DFT results

1T-niobium diselenide (P-3m1) by vdW-DF-C09 -> cell volume per atom 21.2 A^3/atom [observed: NbSe2 (P-6m2): volume = 21.56 Å³/atom (diffraction)]
Mg3O4V (Cmmm) by r2SCAN+SOC (remark: not the ground state) -> net spin moment 0.38 Bohr magnetons per atom
PdY3Zn2 (P-3m1) by r²SCAN -> E_f -0.57 eV/atom
C2Ge2Hf3Ti (P3m1) by HSE (remark: doubtful) -> density of states N(E) averaged over approximately EF ± 0.2 eV 0.271 states/eV per atom
NbVN2 (Imm2), +2.4% uniaxial strain along [001], other dimensions held by HSE -> computed electronic band gap 0.00 eV
ZrNH (F-43m) by SevenNet-0 (machine-learned potential) -> cell volume per atom 10.9 A^3/atom
HfZr2Rh6Ga3 (Immm), at 5 GPa by optB88-vdW -> density of states N(E) averaged over approximately EF ± 0.4 eV 0.304 states/eV per atom
Fe5Zr (F-43m), at a pressure of 5 GPa by CHGNet 0.3.0 (machine-learned potential) -> cell volume per atom 12.8 A^3/atom
Sr2YAgF8 (I4/mmm) by PET-MAD-S 1.6+D3(BJ) (machine-learned potential) -> bulk elastic modulus 81 GPa
Hf2ZrPbSe8 (P3m1) by vdW-DF2 -> cell volume per atom 29.3 A^3/atom
Ba2TlInSb2 (Cm) by LDA (remark: doubtful: it includes the strain energy of another functional's geometry) -> E_mix (ref. BaTlSb and BaInSb, both P63mc) 0.732 meV per atom
SiTa (Pnma), -1% uniaxial deformation along [001] by GGA-PBEsol -> cell volume per atom 15.0 A^3/atom
GaHf2N (P63/mmc), +1% uniaxial deformation along [1-100] by GGA-PBEsol -> density of states N(E) averaged over approximately EF ± 0.2 eV 0.296 states/eV per atom, E(ε) − E(0) 1.182 meV per atom, uniaxial stress (tension positive) 2.523 GPa
Co2InTi (Fm-3m) by r²SCAN (remark: doubtful) -> lattice constant a 6.051 angstrom, density 8.413 g/cc, mean NN distance 2.620 angstrom
GaPOSe3 (P1) by r²SCAN -> frequency of the highest optical mode at Γ in the computed cell 962.1 cm^-1
Hf2N3W (Immm) by HSE (remark: without LO-TO splitting) -> maximum zone-center phonon frequency (no LO-TO splitting) 563 cm^-1
CeO4Sn (P4/mmm), under biaxial strain of -4.5% in the (001) plane by rev-vdW-DF2 -> E(ε) − E(0) 67.73 meV per atom, mean biaxial stress (tension positive) -20.15 GPa
AlSr (Cmcm) by HSE (remark: doubtful: it includes the strain energy of another functional's geometry) -> E_f -0.19 eV/atom
HfSe8Sn2Zr (P-1) by rVV10 -> bulk elastic modulus 35 GPa
WZ indium arsenide by LDA -> lowest q = 0 optical phonon frequency ν_opt (minus sign if imaginary) 37.88 cm^-1
Ag2ScSi2 (I4/mmm) by GGA-PBEsol -> E_f -0.32 eV/atom
As4BeGeSiZn (I-4) by SevenNet-0 (machine-learned potential) -> cell volume per atom 21.3 A^3/atom
Zr3NbGa2C2 (P3m1) by r²SCAN -> cell volume per atom 16.3 A^3/atom
Al2B4N5Sb (R3) by PET-OMAD-S (machine-learned potential) (remark: without LO-TO splitting) -> maximum zone-center phonon frequency (no LO-TO splitting) 1165 cm^-1
Al2CdCl8Zn (P1) by rVV10 -> CBM effective mass 0.70 mₑ
ClLuSe (F-43m) by r²SCAN -> computed Eg^dir 2.491 eV
CsPb2RbSTe2 (Cm), +1.8% shear deformation between [001] and [010] by GGA-PBEsol -> computed Eg^dir 1.266 eV
Al3AsIn2Sb4 (R3m) by HSE -> computed electronic band gap 0.56 eV
CoPtZnZr (I-4m2) by HSE -> lowest q = 0 optical phonon frequency ν_opt (minus sign if imaginary) 134.5 cm^-1
orthorhombic copper monotelluride, under biaxial strain of +4.5% in the (001) plane by optB88-vdW -> cell volume per atom 25.0 A^3/atom [observed: unstrained CuTe (Pmmn): volume = 22.45 Å³/atom (diffraction)]
Al4CuRu3 (Pmmm) by r²SCAN -> cell volume per atom 13.2 A^3/atom
Ba2LaO6Ru (R-3), +1.5% equibiaxial strain in (0001), other strain components zero by LDA (remark: not the ground state) -> maximum site-projected spin moment 1.847 μ_B [observed: unstrained Ba2LaO6Ru (P-1): ordered moment = 1.96 μB (powder, for Ru, neutron diffraction)]